Calculated properties

PET-MAD-S 1.6 (machine-learned potential) predicts that LuNaTe2 (R-3m) has a V/N of 30.2 Å³ per atom.
r²SCAN+SOC predicts that TaTi2 (Cmcm) has a V/N of 17.6 Å³ per atom.
GGA-PBEsol predicts that lead titanate (PbTiO3) (R3c) has a V/N of 12.3 Å³ per atom. When PbTiO3 (P4mm) is measured, the volume is 12.68 Å³/atom (298 K, diffraction).
WC predicts that LiSe2Ta (P-6m2) has a V/N of 18.3 Å³ per atom.
LDA predicts that O6Pb3Sn (R-3) (at 1.5 gigapascals) has a V/N of 13.6 Å³ per atom.
r²SCAN+SOC gives Au4Ba2GaIn2Zn (C222) (-1% biaxial strain parallel to (001)) a V/N of 24.4 Å³ per atom.
GGA-PBEsol gives zincblende magnesium selenide (F-43m) a V/N of 26.2 Å³ per atom.
GGA-PBEsol predicts that Ba2S6TiZr (Fm-3m) has a V/N of 23.0 Å³ per atom.
HSE predicts that Ni2Si2Ti (Fmmm) has a V/N of 12.6 Å³ per atom.
PET-OMat-S (machine-learned potential) gives Rh2PdZn3 (P4/mmm) (+1% biaxial strain in the (100) plane) a V/N of 14.1 Å³ per atom.
LDA predicts that AlMo6Pt (Pm-3) has a V/N of 14.8 Å³ per atom.
GFN1-xTB (tight binding) predicts that Ge7Sn3 (R3m) has a V/N of 26.8 Å³ per atom.